Simulation summary

At the r2SCAN level, Ba<sub>4</sub>Pd<sub>4</sub>SeTe<sub>3</sub> (Imm2) (biaxial ε<sub>∥</sub> = +1%, (010) plane) shows a volume of 29 Å³ per atom. According to revTPSS, LuN<sub>4</sub>Zr<sub>3</sub> (Cmmm) has a volume of 12 Å³ per atom. At the MACE-MPA-0 (machine-learned potential) level, beta-silicon nitride (P6<sub>3</sub>/m) (-1.5% uniaxial strain parallel to [11-20]) shows a volume of 11 Å³ per atom. Measurements on unstrained Si3N4 (P63/m) find a volume of 10.39 Å³/atom (200 K, diffraction). At the HSE06 level, Hg<sub>2</sub>NiRh (P4/mmm) shows a volume of 16 Å³ per atom. At the PET-OMat-S (machine-learned potential) level, NbPt (P4/mmm) shows a volume of 17 Å³ per atom. According to r2SCAN, Cu<sub>2</sub>Zr<sub>3</sub> (I4/mmm) has a volume of 18 Å³ per atom. At the PBEsol level, Nb<sub>2</sub>Sb<sub>3</sub>Ta (Imm2) (external pressure of 6 GPa) shows a volume of 20 Å³ per atom. According to r2SCAN+D3(BJ), SeTe<sub>2</sub> (R3m) (biaxial ε<sub>∥</sub> = -2.4%, (0001) plane) has a volume of 30 Å³ per atom. At the PET-OMat-S (machine-learned potential) level, BaNi3 (R-3m) (+2% uniaxial strain along [0001]) shows a volume of 20 Å³ per atom. According to HSE06, H<sub>6</sub>Mg<sub>2</sub>Sr (P-31m) (biaxial ε<sub>∥</sub> = -0.75%, (11-20) plane) has a volume of 13 Å³ per atom. At the HSE06 level, Mg3SnO (Pm-3m) shows a volume of 16 Å³ per atom. At the HSE06 level, Al<sub>3</sub>AsN<sub>2</sub> (P3m1) shows a volume of 14 Å³ per atom. According to r2SCAN+D3(BJ)-ATM, Sr2Ga2O5 (C2/m) has a volume of 13 Å³ per atom. According to HSE12, GeTi (P2<sub>1</sub>3) has a volume of 16 Å³ per atom. At the r2SCAN level, FGdSe (P4/nmm) shows a volume of 18 Å³ per atom. At the PET-OMat-S (machine-learned potential) level, ordered GaAs<sub>0.5</sub>P<sub>0.5</sub> (P-4m2) (periodic 3/3 multilayer) shows a volume of 22 Å³ per atom. At the TPSSh level, HfNiS<sub>4</sub>Zr (Cm) shows a volume of 19 Å³ per atom. At the PBEsol level, Cl<sub>6</sub>PoRb<sub>2</sub> (Fm-3m) shows a volume of 30 Å³ per atom. According to MACE-MPA-0 (machine-learned potential), cadmoselite (cadmium selenide) (-1.5% uniaxial strain parallel to [11-20]) has a volume of 30 Å³ per atom. As measured, unstrained CdSe (P63mc) has a volume of 28.05 Å³/atom (diffraction). At the rev-vdW-DF2 level, GaNbY (P4/nmm) shows a volume of 22 Å³ per atom. At the SevenNet-l3i5 (machine-learned potential) level, Br<sub>6</sub>CdSn (R-3) shows a volume of 31 Å³ per atom. At the optB88-vdW level, HfP<sub>2</sub>Ru<sub>2</sub> (I4/mmm) shows a volume of 15 Å³ per atom. At the SCAN+rVV10 level, In2Ga3As4Bi (I-4m2) shows a volume of 26 Å³ per atom. At the SG4 level, Ge4Si3C (Pm) (-3.6% biaxial strain in the (100) plane) shows a volume of 17 Å³ per atom.